{"compound": "CrN", "space_group": "I4/mmm", "system": "+2% biaxial strain in the (110) plane", "method": "r2SCAN", "volume per atom [Å³ per atom]": 9.3, "observed": "unstrained CrN (Fm-3m): volume = 8.92 Å³/atom (diffraction)"}
{"compound": "Nb5Mn4Ru", "space_group": "P4/mmm, No. 123", "system": "(001)-plane biaxial strain: +3%", "method": "PET-OMat-S (machine-learned potential)", "volume per atom [Å³ per atom]": 15.4}
{"compound": "TiRu2Ni", "space_group": "I-4m2, No. 119", "method": "r2SCAN", "volume per atom [Å³ per atom]": 13.2}
{"compound": "γ-TiAl", "space_group": "P4/mmm", "method": "PBEsol", "volume per atom [Å³ per atom]": 15.8}
{"compound": "Rh7Zn", "space_group": "Fm-3m", "method": "PET-OMat-S (machine-learned potential)", "volume per atom [Å³ per atom]": 14.0}
{"compound": "NaNCO", "space_group": "R3m, No. 160", "method": "HSE06", "volume per atom [Å³ per atom]": 14.5, "observed": "volume = 13.93 Å³/atom (diffraction)"}
{"compound": "Al2Ge2O7", "space_group": "C2/c", "method": "PBEsol", "volume per atom [Å³ per atom]": 11.5, "observed": "volume = 11.39 Å³/atom (diffraction)"}
{"compound": "CdHgS2", "space_group": "R3m, No. 160", "system": "(10-10)-plane biaxial strain: +1.5%", "method": "rev-vdW-DF2", "volume per atom [Å³ per atom]": 26.3}
{"compound": "KBiSTe", "space_group": "R3m, No. 160", "system": "R3m ordered phase, 50% dissimilar pairs", "method": "LDA", "volume per atom [Å³ per atom]": 29.9}
{"compound": "Ca2ZnSn", "space_group": "Fm-3m, No. 225", "method": "mBEEF", "volume per atom [Å³ per atom]": 27.4}
{"compound": "γ-molybdenum monocarbide", "system": "+1% [1-100] uniaxial strain", "method": "MACE-MPA-0 (machine-learned potential)", "volume per atom [Å³ per atom]": 10.3}
{"compound": "CaFe2Si2", "space_group": "I4/mmm, No. 139", "system": "-2% [001] uniaxial strain", "method": "PBEsol", "volume per atom [Å³ per atom]": 14.8}
{"compound": "Bi3S3O2", "space_group": "I4/mmm, No. 139", "system": "at 4 GPa", "method": "PET-OMAD-S+D3(BJ) (machine-learned potential)", "volume per atom [Å³ per atom]": 18.6, "observed": "Bi3S3O2 (I4/mmm) at ambient pressure: volume = 20.31 Å³/atom (diffraction)"}
{"compound": "Ti3Nb3C4", "space_group": "P3m1", "method": "PET-OMat-S (machine-learned potential)", "volume per atom [Å³ per atom]": 13.1}
{"compound": "C38H40Cl6N6O2S2", "space_group": "P-1, No. 2", "method": "rVV10", "volume per atom [Å³ per atom]": 10.6, "observed": "volume = 11.05 Å³/atom (173 K, diffraction)"}
{"compound": "Ca2TiO4", "space_group": "P4122, No. 91", "method": "SevenNet-l3i5 (machine-learned potential)", "volume per atom [Å³ per atom]": 13.9}